DFT results

Calculations on TiSiC2 (space group Pmc21) with DD-r²SCANH yield a calculated largest gap near EF of 1.253 eV and a calculated highest occupied to lowest unoccupied eigenvalue gap of 1.253 eV.

Calculations on SnGeO4 (space group Pmmm) with HISS yield a calculated largest gap near EF of 3.893 eV and a calculated highest occupied to lowest unoccupied eigenvalue gap of 3.893 eV.

With SG4, we obtain for a neutral magnesium-site vacancy (VMg) in ordered MgS0.5Te0.5 (space group I-42d) (32-atom supercell) (remark: doubtful) a calculated largest gap near EF of 1.078 eV.

Calculations on a neutral arsenic-site vacancy (VAs) (site 1 of 3) in GaAl5P3As3 (space group Pmm2) (24-atom supercell) with LDA yield a calculated largest gap near EF of 0.649 eV and a calculated highest occupied to lowest unoccupied eigenvalue gap of 0.000 eV.

Calculations on ScIn2AlO6 (space group C2/m) with HSE06 yield a calculated largest gap near EF of 3.244 eV and a calculated highest occupied to lowest unoccupied eigenvalue gap of 3.244 eV.

Calculations on ordered Sc0.5In0.25Al0.25N (space group Cmmm) with HSE06 yield a calculated largest gap near EF of 2.070 eV and a calculated highest occupied to lowest unoccupied eigenvalue gap of 2.070 eV.

Calculations on Nd substituting for La in rhombohedral LaGaO3 (space group R-3c) (25% Nd) with DD-RSH-CAM (remark: doubtful) yield a calculated largest gap near EF of 6.859 eV. Measurements on undoped LaGaO3 (orthorhombic perovskite, Pnma) find a band gap of 4.4 eV.

With HSE06, we obtain for ordered W0.75Mo0.25SeTe (space group P-6m2) a calculated largest gap near EF of 0.849 eV and a calculated highest occupied to lowest unoccupied eigenvalue gap of 0.849 eV.

Calculations on a neutral cadmium-site vacancy (VCd) in CdGa2SiO6 (space group P-3m1) (40-atom supercell) with HSE06 yield a calculated largest gap near EF of 1.021 eV, a calculated highest occupied to lowest unoccupied eigenvalue gap of 0.000 eV, a total magnetization of the cell of 2 μ_B and a maximum local spin moment of 0.248 μ_B.

With HSE06, we obtain for InSb (space group P3m1) a calculated largest gap near EF of 0.436 eV and a calculated highest occupied to lowest unoccupied eigenvalue gap of 0.436 eV. Measurements on InSb (ZnS type, F-43m) find a band gap of 0.17 eV (298 K).

Calculations on a neutral iron-site vacancy (VFe) in melilite-type Ba2FeGe2O7 (48-atom supercell) with PBEsol yield a calculated largest gap near EF of 1.091 eV and a calculated highest occupied to lowest unoccupied eigenvalue gap of 0.000 eV.

Calculations on Bi3InSe6 (space group P2_1/m) with B3PW91 yield a calculated largest gap near EF of 1.307 eV and a calculated highest occupied to lowest unoccupied eigenvalue gap of 1.307 eV. In experiments on Bi1.5In0.5Se3 (alloy, R-3m), the band gap is 0.6 eV (film, optical).

Calculations on Pb substituting for Mg in Mg2C3 (space group Pnnm) (1 in 16) with LDA yield a calculated largest gap near EF of 1.371 eV and a calculated highest occupied to lowest unoccupied eigenvalue gap of 1.371 eV.

Calculations on hafnium incorporated on the titanium sublattice (HfTi) (site 1 of 3) in ordered TiPtGe0.4Si0.6 (space group Imm2) (dopant: Hf, 20%) with DD-RSH-CAM+SOC yield a calculated largest gap near EF of 1.387 eV and a calculated highest occupied to lowest unoccupied eigenvalue gap of 1.387 eV.

Calculations on a neutral potassium-on-lanthanum antisite defect (KLa) in KLaTi2O6 (space group Imm2) (40-atom supercell) with HSE06 yield a calculated largest gap near EF of 2.826 eV, a calculated highest occupied to lowest unoccupied eigenvalue gap of 0.000 eV, a total magnetization of the cell of 2 μ_B and a maximum local spin moment of 0.157 μ_B.

With HSE06, we obtain for bromine incorporated on the fluorine sublattice (BrF) in lanthanum fluoride sulfide (space group Pnma) (1 in every 8 substituted) a calculated largest gap near EF of 3.785 eV and a calculated highest occupied to lowest unoccupied eigenvalue gap of 3.785 eV. In the lab, undoped LaSF (P4/nmm) shows a band gap of 2.71 eV (powder, diffuse reflectance).

Calculations on zinc-blende gallium antimonide with HSE06 yield a calculated largest gap near EF of 0.880 eV and a calculated highest occupied to lowest unoccupied eigenvalue gap of 0.880 eV. Experimentally, it has a band gap of 0.72 eV (cubic, 300 K).

Calculations on Ti substituting for W in scheelite-type BaWO4 (space group I41/a) (1 in 8) with r²SCANh yield a calculated largest gap near EF of 4.224 eV, a calculated highest occupied to lowest unoccupied eigenvalue gap of 0.000 eV, a total magnetization of the cell of 2 μ_B and a maximum local spin moment of 0.469 μ_B.

Calculations on ordered AlAs0.8Sb0.2 (space group Cm) with TASK yield a calculated largest gap near EF of 1.778 eV and a calculated highest occupied to lowest unoccupied eigenvalue gap of 1.778 eV.

With PBEsol, we obtain for Bi substituting for Pb in SrPbSe2 (space group P4/mmm) (1 in 8) (remark: doubtful) a calculated largest gap near EF of 0.576 eV.

Calculations on a neutral mercury-on-cadmium antisite defect (HgCd) (site 3 of 4) in ordered Cd0.5Hg0.375Zn0.125S (space group Pm) (32-atom supercell) with HSE06 yield a calculated largest gap near EF of 1.332 eV and a calculated highest occupied to lowest unoccupied eigenvalue gap of 1.332 eV.

Calculations on B substituting for Si (site 4 of 5) in Ti3Si5C8 (space group Pm) (1 in 10) with B3LYP yield a calculated largest gap near EF of 1.667 eV, a calculated highest occupied to lowest unoccupied eigenvalue gap of 1.667 eV, a total magnetization of the cell of 1 μ_B and a maximum local spin moment of 0.449 μ_B.

Calculations on PbTi3O7 (space group P2_1/m) with HSE06 yield a calculated largest gap near EF of 3.312 eV and a calculated highest occupied to lowest unoccupied eigenvalue gap of 3.312 eV.

Calculations on a neutral Al vacancy (site 1 of 2) in CdAl2SnO6 (space group R3) (40-atom cell) with DD-r²SCANH (remark: doubtful) yield a calculated largest gap near EF of 2.533 eV and a calculated highest occupied to lowest unoccupied eigenvalue gap of 2.533 eV.